In6NP2As3 (P3m1), ε_biax = +2% in the (0001) plane, all other strains zero
functional: PBEsol+D3(BJ)
calculated band-gap energy: 0.00 eV

Bi3FeO (Pm-3m), in the Bi3GaO lattice
functional: DFT-PBEsol
calculated band-gap energy: 0.00 eV

SiGe (Pnnm)
functional: DFT-HSE06
calculated band-gap energy: 0.96 eV
observed: Si0.5Ge0.5 (alloy, amorphous): optical gap 1.43 eV (film, hydrogenated a-Si,Ge:H, about 50 at.% Ge, magnetron sputtered, Tauc plot)

Ga5Sb3N6As2 (P3m1)
functional: HSEsol
calculated band-gap energy: 0.00 eV

Rb4GaI5 (I4)
functional: DFT-HSE06
calculated band-gap energy: 4.07 eV

Ti3WCu2 (P4/mmm)
functional: DFT-r2SCAN
calculated band-gap energy: 0.00 eV

BaSrZnTeO6 (F-43m)
functional: DFT-HSE06
calculated band-gap energy: 3.01 eV

CdAgPt2In2 (P-4m2)
functional: vdW-DF-cx
calculated band-gap energy: 0.00 eV

BaCaW2S8 (I-4)
functional: AM05
calculated band-gap energy: 1.19 eV

Ti4V2CN (P-3m1)
functional: DFT-r2SCAN
calculated band-gap energy: 0.00 eV

La3Cd2 (I4/mmm)
functional: MS0
calculated band-gap energy: 0.00 eV

GaAl2N3 (Imm2), in the ScAl2N3 lattice
functional: DFT-HSE06
calculated band-gap energy: 3.88 eV
observed: GaAl2N3 (alloy, P63mc): band gap 4.87 eV (film, optical transmittance and reflectance)

KAlSe2 (I4/mcm)
functional: DFT-HSE06
calculated band-gap energy: 4.00 eV

KAgZn3O4 (Cm), +0.8% isotropic strain within the (010) plane
functional: r²SCAN+SOC
calculated band-gap energy: 0.66 eV

Mg5ZnO6 (R32), +0.5% isotropic strain within the (0001) plane
functional: WC
calculated band-gap energy: 2.60 eV

As4Te3 (R-3m), at 1.5 GPa
functional: HISS
calculated band-gap energy: 0.00 eV

Cd2SO (P-4m2)
functional: r²SCAN0
calculated band-gap energy: 1.89 eV

ScAlN2 (P3m1), under an applied pressure of 7.5 GPa
functional: PBE0
calculated band-gap energy: 5.28 eV

In2SeS (P3m1)
functional: r²SCAN+D3(BJ)
calculated band-gap energy: 1.02 eV

Ti4GaPb (P-6m2)
functional: HSE03
calculated band-gap energy: 0.00 eV

In4GaAs4Sb (I-4m2), -0.75% isotropic strain within the (001) plane
functional: DFT-HSE06
calculated band-gap energy: 0.23 eV

AlPbO3 (P-31m), -0.5% uniaxial strain parallel to [11-20]
functional: HSE12
calculated band-gap energy: 1.84 eV

MgTaAu2 (I4/mmm), in the MgTaIr2 lattice
functional: DFT-HSE06
calculated band-gap energy: 0.00 eV

tetragonal SiS2 (I-42d), +0.5% uniaxial strain parallel to [100]
functional: DFT-HSE06
calculated band-gap energy: 4.23 eV

ZnHg3S3Te (Pmn21)
functional: HSEsol
calculated band-gap energy: 0.78 eV

SrInS2Cl (C2/m)
functional: DFT-HSE06
calculated band-gap energy: 2.81 eV

Ti4Si3Ge (C2/m)
functional: r²SCAN+rVV10
calculated band-gap energy: 0.00 eV

Li3H2F (P-3m1)
functional: PBE0
calculated band-gap energy: 6.15 eV

SrHg3Ga (I4mm), +1.5% uniaxial strain parallel to [100]
functional: SG4
calculated band-gap energy: 0.00 eV

Zn6Te5S (Cm), +1% isotropic strain within the (001) plane
functional: r²SCAN+D3(BJ)+SOC
calculated band-gap energy: 0.90 eV

AgP2 (P21/c), +1% isotropic strain within the (100) plane
functional: SCAN+rVV10
calculated band-gap energy: 0.90 eV

CaYS2 (P4/mmm)
functional: LDA+SOC
calculated band-gap energy: 0.00 eV